Calculations on hexagonal Th5Si3N in P63/mcm (compare: mixture) with RPBE yield a bandgap computed using the RPBE functional of 0.00 eV.

Calculations on trigonal NaAgTiF6 in P-31c (compare: mixture) with RPBE yield a bandgap computed using the RPBE functional of 2.88 eV.

Calculations on monoclinic ordered CuTe0.5S1.5 in Cm (compare: mixture) with RPBE yield a bandgap computed using the RPBE functional of 0.85 eV.

With RPBE, we obtain for LiBO2 in I-42d (compare: mixture) a bandgap computed using the RPBE functional of 7.51 eV. Experiment gives LiBO2 (P21/c) an optical gap of 7.56 eV (vacuum-UV transmission cutoff).

Calculations on orthorhombic CsAc2CuSe4 in Cmcm (compare: mixture) with RPBE yield a bandgap computed using the RPBE functional of 1.30 eV.

Calculations on cubic Li3Pd in Fm-3m (compare: elements) with RPBE yield a bandgap computed using the RPBE functional of 0.00 eV.

With RPBE, we obtain for NaBiGe2O6 in R3 (compare: mixture) a bandgap computed using the RPBE functional of 1.21 eV.

Calculations on orthorhombic MgBe2H6 in Ibam (compare: mixture) with RPBE yield a bandgap computed using the RPBE functional of 5.60 eV.

Calculations on barite-type KClO4 (compare: mixture) with RPBE yield a bandgap computed using the RPBE functional of 5.37 eV. Measurements on it find a band gap of 6.0 eV (approximate value).

Calculations on SrAl2O4 in P21 (compare: elements) with RPBE yield a bandgap computed using the RPBE functional of 4.19 eV. Experimentally, it has a band gap of 6.5 eV.

With RPBE, we obtain for cubic CaPb3Se4 in Pm-3m (compare: mixture) a bandgap computed using the RPBE functional of 0.63 eV.

Calculations on monoclinic KBaNbO4 in C2/m (compare: mixture) with RPBE yield a bandgap computed using the RPBE functional of 4.27 eV.

Calculations on hexagonal NaC6 in P63/mmc (compare: mixture) with RPBE yield a bandgap computed using the RPBE functional of 0.00 eV.

With RPBE, we obtain for rhombohedral Cs3Zr2Cl9 in R-3c (compare: mixture) a bandgap computed using the RPBE functional of 0.77 eV.

With RPBE, we obtain for V2Ni3Si in R-3m (compare: mixture) a bandgap computed using the RPBE functional of 0.00 eV.

With RPBE, we obtain for PbZrO3 in R3c (compare: mixture) a bandgap computed using the RPBE functional of 3.23 eV.

With RPBE, we obtain for monoclinic MnO2 in P2/m (compare: structure) a bandgap computed using the RPBE functional of 0.52 eV. When MnO2 (P42/mnm) is measured, the band gap is 0.26 eV (powder).

Calculations on cubic LiCu2Si in Fm-3m (compare: elements) with RPBE yield a bandgap computed using the RPBE functional of 0.00 eV.

Calculations on triclinic ordered Au3Se0.5S1.5 in P1 (compare: mixture) with RPBE yield a bandgap computed using the RPBE functional of 1.67 eV.

Calculations on orthorhombic FrLiMgI4 in I222 (compare: mixture) with RPBE yield a bandgap computed using the RPBE functional of 3.91 eV.

With RPBE, we obtain for orthorhombic YAlB4 in Cmmm (compare: mixture) a bandgap computed using the RPBE functional of 0.00 eV.

With RPBE, we obtain for rhombohedral Ni6Be3Si2 in R-3m (compare: mixture) a bandgap computed using the RPBE functional of 0.00 eV.

Calculations on rhombohedral Ba2La3As4 in R-3m (compare: mixture) with RPBE yield a bandgap computed using the RPBE functional of 0.00 eV.

Calculations on molybdite (MoO3) (compare: structure) with RPBE yield a bandgap computed using the RPBE functional of 2.30 eV. In experiments on it, the band gap is 2.9 eV.